First-principles data

simple cubic As was studied in SevenNet-l3i5 (machine-learned potential), where its bulk modulus B equals 83 GPa. Measurements on As (R-3m) find a bulk modulus of 41.2 GPa (single crystal, single-crystal X-ray diffraction in helium at room temperature). In4P3As (space group R-3m) (-0.8% biaxial strain in the (10-10) plane) was studied in GGA-PBE, where its D(E) averaged from about 0.2 eV below to about 0.2 eV above E_F equals 0.528 states/eV per atom, its E_strained − E_unstrained equals 1.012 meV per atom and its average in-plane stress (σ_xx + σ_yy)/2 (tensile > 0) equals -0.911 GPa. Sr2N (space group #166) (+1% uniaxial strain along [0001], other dimensions held) was studied in PET-OMAD-S (machine-learned potential), where its E_strained − E_unstrained equals 0.164 meV per atom and its tension-positive uniaxial stress equals 0.171 GPa. Within PBE+U, Mn2Co3O8 (space group #64) is found to have a magnetization M of 0.54 μB per atom. LiCrAsO4 (space group Pnma) was studied in PBE+U, where its maximum local spin moment equals 3.730 μB. Ta3W2C5 (space group I4/mmm) was studied in PET-OMAD-S (machine-learned potential), where its volume per atom equals 10.7 Å³ per atom. Within DFT-LDA, CuAu-ordered GaAlAs2 is found to have a calculated band gap E_g of 1.02 eV. Within DFT-LDA, ZnSnSeTe (space group #160) (remark: doubtful: the gap is so narrow that the bands may be inverted) is found to have a m_e* of 0.10 m_e.